PBEsol predicts that Ga at the Co position in melilite Sr₂CoGe₂O₇ (1 of 4 replaced) has an a-axis length of 8.121 angstrom, a length of lattice vector c of 5.334 angstrom, a ⟨d⟩ from the doped site to its 4 NNs of 1.854 angstrom and a change in average atomic volume of 0.259 %.
When CuWO4 (P-1) is measured, the ordered moment is 0.67 μB (for Cu). HISS gives triclinic CuWO₄ (#2) (remark: not the ground state) a computed electronic gap between occupied and empty levels of 3.875 eV and a largest atomic spin magnetic moment of 0.814 μB.
PBEsol predicts that the (10-10) surface of trigonal BaCoO₂ (#152) (11.5 Å thick) has an electron work function of 3.12 eV.
HSE06 predicts that neutral Zn on the Ag site (14-fold site) in tetragonal RhAg₃Zn₄ (#123) (supercell size: 32 atoms, reference: pure elements) (remark: doubtful: it includes the strain energy of another functional's geometry) has a formation energy E_f of 0.04 eV.
HSEsol gives the (110) surface of tetragonal Au₄Si (#121) (8.0 Å thick) a density of electronic states g(E) within roughly 0.2 eV on either side of the Fermi level of 0.092 states/eV per atom.
LDA predicts that the (100) surface of orthorhombic Rh₂Si (#62) (10.7 Å thick) has a computed energy gap of 0.00 eV.
PET-OMat-S (machine-learned potential) predicts that Mn substituting for Co (12-fold site) in YCo9Si2 (I41/amd) (1 in 18) has a substitution energy of -0.26 eV.
PET-OMat-S (machine-learned potential) predicts that Cu at the Ag position (site 2 of 4) in monoclinic Ag₄HgGe₂S₇ (#9) (1 of 8 replaced) has a substitution energy of -0.22 eV.
PBEsol+DMFT gives cubic SrMgRh₄ (#216) a largest paramagnetic-state d-shell local moment at long times of 0.146 μB and a largest instantaneous d-shell magnetic moment of 1.184 μB.
r2SCAN gives trigonal TiWP₂ (#164) an a-axis length of 3.235 angstrom, a length of lattice vector c of 6.498 angstrom, a D_calc of 8.279 g/cm³, a mean nearest-neighbour distance of 2.473 angstrom and a shortest interatomic distance of 2.470 angstrom.
PBEsol gives neutral Ga on the Co site (next to 4 Ga and 4 Zn) in tetragonal Co₄ZnGa₃ (#123) (supercell size: 32 atoms, reference: pure elements) a formation energy E_f of 1.20 eV.
r2SCAN+D3(BJ) predicts that F substituting for O (site 1 of 3) in CdO (R3m) (1 in 12) has a substitution energy of -1.21 eV.
r2SCAN gives neutral Au on the Ga site in hexagonal ScAuGa (#187) (36 atoms/cell) an average outward relaxation of the first-neighbor shell around the defect of 0.047 angstrom and a largest displacement of a host atom of 0.492 angstrom.
r2SCAN+D3(BJ) gives P at the Se position (site 1 of 8) in trigonal Ta₂WMoSe₈ (#156) (1 of 24 replaced) a substitution energy of 1.46 eV.
PET-OMat-S (machine-learned potential) predicts that a neutral vacant Ti site (site 2 of 2) in orthorhombic Ti₃Rh₂NiGaAl₂ (#38) (supercell size: 27 atoms, reference: pure elements) has a formation energy E_f of 2.59 eV.
r2SCAN predicts that orthorhombic TiMoAuAl (#47) has an a-axis length of 3.430 angstrom, a cell length b of 4.100 angstrom and a length of lattice vector c of 4.428 angstrom.
r2SCAN gives Sr substituting for Mg in MgBeSn2As4 (I-4) (1 in 4) a substitution energy of 0.58 eV.
PBEsol gives monoclinic In₃Al₂GaP₆ (#8) an ε(0) of 12.6.
HISS predicts that a (010) thin film of BaMgF₄ (about 7 Å thick, with chlorine in place of the outermost fluorine) has an EA of 2.55 eV.
r2SCAN predicts that a neutral Pt-on-Fe antisite (14-fold site) in FePtNi (P4mm) (24-atom cell) has an average outward relaxation of the first-neighbor shell around the defect of 0.041 angstrom and a largest displacement of a host atom of 0.104 angstrom.
PBEsol predicts that the (010) surface of monoclinic InGaAsSb (#8) (6.5 Å thick) has a surface energy γ of 0.52 J m-2.
BLYP predicts that PdNiF2 (R-3m) has a magnetic moment per atom of 0.44 μB/atom.
r2SCAN gives the (100) surface of tetragonal YAu₂Ga₂ (#139) (4.0 Å thick) a computed energy gap of 0.00 eV.
PBEsol gives the (110) surface of tetragonal VGeO₄ (#109) (6.6 Å thick) a largest atomic spin magnetic moment of 1.044 μB.
rVV10 predicts that a two-dimensional (2D) nanosheet of monoclinic Ca₂CdI₆ (#12) (2 layers thick) has a cleaving energy of 0.25 J m-2.
r2SCAN gives the (0001) surface of hexagonal MnNi₃ (#194) (6.1 Å thick) (remark: doubtful) a density of electronic states g(E) within roughly 0.2 eV on either side of the Fermi level of 0.658 states/eV per atom and a spin polarisation of the electronic states near the Fermi level of -63.23 %.
r2SCAN predicts that rhombohedral Ca₂Mg₂Cu (#166) has a cell volume per atom of 25.8 Å3/atom.
TM gives a (100) thin film of Ag₄In₅ (about 10 Å thick, with tin in place of the outermost indium) a density of electronic states g(E) within roughly 0.2 eV on either side of the Fermi level of 0.365 states/eV per atom.
HSEsol+SOC gives the (010) surface of monoclinic Zr₂NiCu (#11) (8.3 Å thick) a density of electronic states g(E) within roughly 0.2 eV on either side of the Fermi level of 0.634 states/eV per atom.
r2SCAN+rVV10 predicts that orthorhombic MgCu₂SnSe₄ (#31) has a computed energy gap of 0.30 eV.
r2SCAN predicts that a substitutional Cu dopant in hcp Fe (#194) (1 of 36 replaced) has a density of electronic states g(E) within roughly 0.4 eV on either side of the Fermi level of 0.978 states/eV per atom, a spin polarisation of the electronic states near the Fermi level of -70.96 % and a largest atomic spin magnetic moment of 2.618 μB.
PBEsol predicts that AgAu5 (P-1) has a density of electronic states g(E) within roughly 0.4 eV on either side of the Fermi level of 0.273 states/eV per atom.